Computed values

optB88-vdW run on fluorite-type LuH2 (space group Fm-3m) finished: mean atomic volume = 10.4 Å³ per atom; vs experiment: volume = 10.62 Å³/atom (diffraction)
DFT (r2SCAN) run on Ag-Cu-Al compound AgCuAl4 (space group No. 123) finished: mean atomic volume = 17.1 Å³ per atom